Benchmark for zircon-type YbVO4

Highest zone-center phonon (calculated without LO-TO splitting)
- lab: 898 cm⁻¹ (Raman)
- calculated, BLYP: 846 cm⁻¹
- calculated, LDA: 914 cm⁻¹
- calculated, PBEsol: 891 cm⁻¹
- calculated, AM05: 888 cm⁻¹
- calculated, PET-OMat, harmonic, on a structure that the potential relaxed and DFT didn't: 879 cm⁻¹
- calculated, PBE: 866 cm⁻¹
- calculated, revPBE: 850 cm⁻¹
- calculated, revPBE+D3: 882 cm⁻¹
- calculated, PBE+D3: 883 cm⁻¹
- calculated, PBE+U: 866 cm⁻¹

Lattice constant a
- lab: 7.034 Å (tetragonal)
- lab: 7.043 Å (powder)
- lab: 7.02 Å (ZrSiO4 type)
- lab: 7.043 Å
- calculated, LAK: 7.067 Å
- calculated, HSE06+D3: 6.995 Å
- calculated, PBE+D3: 7.083 Å
- calculated, RPBE: 7.238 Å
- calculated, PBE0: 7.052 Å
- calculated, MS2: 7.05 Å
- calculated, r²SCAN+D3: 7.018 Å
- calculated, PBE: 7.144 Å
- calculated, BEEF-vdW: 7.2 Å
- calculated, HSE06: 7.002 Å
- calculated, PBEsol: 6.995 Å
- calculated, LDA: 6.963 Å
- calculated, r²SCAN: 7.039 Å
- calculated, rVV10: 7.122 Å

Volume
- lab: 12.87 Å³/atom (diffraction)
- calculated, HSE06: 12.65 Å³/atom
- calculated, LDA: 12.39 Å³/atom
- calculated, r²SCAN0: 12.7 Å³/atom
- calculated, r²SCAN+D3: 12.75 Å³/atom
- calculated, MS2: 12.87 Å³/atom
- calculated, r²SCAN: 12.85 Å³/atom
- calculated, BEEF-vdW: 13.7 Å³/atom
- calculated, PBE+U: 13.4 Å³/atom
- calculated, r²SCANh: 12.79 Å³/atom
- calculated, optB88-vdW: 13.17 Å³/atom
- calculated, PBEsol: 12.58 Å³/atom
- calculated, PBE: 13.38 Å³/atom
- calculated, PBE0: 12.9 Å³/atom
- calculated, rev-vdW-DF2: 13.12 Å³/atom